GeSi<sub>5</sub>C<sub>5</sub>Sn in P3m1, trigonal by hybrid DFT (HSE06) -> E<sub>form</sub> 0.22 eV atom⁻¹
V<sub>2</sub>Co<sub>3</sub> in I4/mmm, tetragonal by DFT (PBEsol) (remark: without LO-TO splitting) -> top zone-centre optical mode 305 cm-1
SrInAlTe<sub>4</sub> in P4/nbm, tetragonal by hybrid DFT (HSE06) -> calculated minimum direct band gap 1.776 eV
Nb<sub>5</sub>Hf in C2/m, monoclinic, -0.5% uniaxial deformation along [100] by PET-OMat-S (machine-learned potential) -> wavenumber of the lowest-lying optical phonon at the Brillouin zone centre (negative if imaginary) 92.96 cm-1
HgCd<sub>2</sub>S<sub>2</sub>Se in R3m, rhombohedral by r²SCAN+D3(BJ)-ATM -> V/N 26.4 A^3/atom
Th<sub>2</sub>N<sub>2</sub>Se in P-3m1, trigonal by HISS+SOC -> calculated minimum direct band gap 2.876 eV
Ir<sub>5</sub>Ag in P4/mmm, tetragonal by HSEsol -> average DOS within approximately ±0.4 eV of the Fermi level 0.647 states/eV per atom
RuNiCuGa in F-43m, cubic by DFT (PBEsol) (remark: without LO-TO splitting) -> top zone-centre optical mode 246 cm-1
cinnabar-type HgSe in P3221, -1.5% biaxial strain in the (11-20) plane by rVV10 -> wavenumber of the lowest-lying optical phonon at the Brillouin zone centre (negative if imaginary) 30.39 cm-1
KF in Fm-3m by hybrid DFT (HSE06) -> lattice constant a 5.377 Å, density 2.482 g/cm3, mean nearest-neighbor separation 2.689 Å, minimum first-shell distance around F 2.689 Å, maximum first-shell F–neighbour separation r<sub>max</sub> 2.689 Å; vs measured: a = 5.33 Å, density 2.48 g/cm³ (carobbiite)
SrPb<sub>5</sub>Te<sub>6</sub> in C2/m, monoclinic by hybrid DFT (HSE06) -> E<sub>form</sub> -0.71 eV atom⁻¹
HgBeS<sub>2</sub> in Cm, monoclinic by r²SCAN+rVV10 -> V/N 19.1 A^3/atom
GaTeS in Cmcm, at 4.5 GPa by DFT (PBEsol) -> lattice constant a 3.619 Å, cell parameter along the b axis 13.26 Å, lattice parameter c 5.281 Å, density 6.013 g/cm3, mean nearest-neighbor separation 2.511 Å, average of the 6 shortest interatomic distances from the Ga site 2.609 Å
Ca<sub>2</sub>FeN<sub>2</sub> in C2/m, monoclinic by r²SCAN+SOC (remark: not the ground state) -> magnetic moment per atom 0.40 Bohr magnetons per atom
TaNO in C2/m, -2.4% biaxial strain in the (001) plane, other dimensions held by DFT (r2SCAN) (remark: without LO-TO splitting) -> top zone-centre optical mode 1036 cm-1; vs measured: unstrained TaNO (P21/c): highest zone-centre phonon 835 cm⁻¹ (powder, Raman at ambient conditions)
MnGa2S2O2 in C2 by DFT (r2SCAN) (remark: not the ground state) -> V/N 17.0 A^3/atom
Sn<sub>3</sub>Si<sub>2</sub>Ge in Cm, monoclinic by DFT (r2SCAN) -> lattice constant a 7.420 Å, cell parameter along the b axis 12.74 Å, lattice parameter c 4.276 Å, density 4.873 g/cm3, mean nearest-neighbor separation 2.513 Å, average distance from Sn to its 4 nearest neighbors 2.689 Å
La2GeMoO8 in I-4, +2.4% biaxial strain in the (001) plane by DFT (r2SCAN) (remark: without LO-TO splitting) -> top zone-centre optical mode 889 cm-1
Ba2Pt3 in R-3m by MACE-MPA-0 (machine-learned potential) -> Hill-averaged shear modulus G<sub>H</sub> 22.97 GPa, isotropic Young's modulus in the Voigt–Reuss–Hill (VRH) scheme 61.07 GPa, second-order elastic constant C<sub>11</sub> 112.8 GPa, second-order elastic constant C<sub>12</sub> 69.26 GPa, second-order elastic constant C<sub>13</sub> 34.63 GPa, second-order elastic constant C<sub>33</sub> 68.88 GPa
Sn<sub>2</sub>GePb<sub>5</sub> in Pm, monoclinic by DFT (r2SCAN) (remark: without LO-TO splitting) -> top zone-centre optical mode 170 cm-1
Ta<sub>3</sub>Nb<sub>3</sub>As<sub>3</sub>SbP<sub>2</sub> in C2, monoclinic by AM05 -> calculated E<sub>gap</sub> 0.00 eV
Sr3PtO4 in I4/mmm by DFT (LDA) -> V/N 14.8 A^3/atom
LiInTe<sub>2</sub> in P-3m1, trigonal, at a pressure of 6 GPa by hybrid DFT (HSE06) -> calculated minimum direct band gap 1.661 eV; vs measured: LiInTe2 (tetragonal, I-42d) at ambient pressure: band gap 1.5 eV (direct)
defect chalcopyrite MnGa<sub>2</sub>Se<sub>4</sub>, -1.2% equibiaxial strain in (001) by DFT (LDA) -> largest on-site spin moment 3.948 Bohr magnetons, strain energy per atom 1.146 meV per atom, average of the two in-plane principal stresses (tension taken as positive) -0.643 GPa; vs measured: unstrained MnGa2Se4 (I-4): ordered moment 4.8 μB (for Mn, neutron powder diffraction at 4.2 and 3 K)
La2ScAu in P4mm by DFT (LDA) -> E<sub>form</sub> -0.40 eV atom⁻¹
Y3Sc2GaN6 in C2/m by DFT (r2SCAN) -> E<sub>form</sub> -1.63 eV atom⁻¹
SrPbSn<sub>2</sub>O<sub>6</sub> in R3, rhombohedral by DD-r²SCANH+SOC -> calculated minimum direct band gap 4.563 eV
Zr2Mo2CN in P2/m by hybrid DFT (HSE06) -> E<sub>form</sub> -0.67 eV atom⁻¹
Sr<sub>2</sub>CdAu in Amm2, orthorhombic by r²SCAN+SOC -> average DOS within approximately ±0.2 eV of the Fermi level 0.657 states/eV per atom, ⟨v<sub>F</sub>⟩ 4.187 10⁵ m/s
VRh in Cmmm, orthorhombic by PET-MAD-S 1.6 (machine-learned potential) -> V/N 13.4 A^3/atom; vs measured: VRh (P4/mmm): volume 13.58 Å³/atom (diffraction)
Zr<sub>3</sub>Ni in P4/mmm, tetragonal by rev-vdW-DF2 -> V/N 19.3 A^3/atom
K<sub>4</sub>SiCN<sub>4</sub> in C2/m, monoclinic by PET-OMat-S (machine-learned potential) -> Hill-averaged shear modulus G<sub>H</sub> 11.13 GPa, isotropic Young's modulus in the Voigt–Reuss–Hill (VRH) scheme 29.29 GPa, maximum zone-centre phonon frequency ω<sub>max</sub> of the modelled cell 1939 cm-1, Poisson's ratio (Hill) 0.315, speed of sound (longitudinal, polycrystalline) 4.544 km/s, transverse elastic wave velocity in the polycrystal 2.360 km/s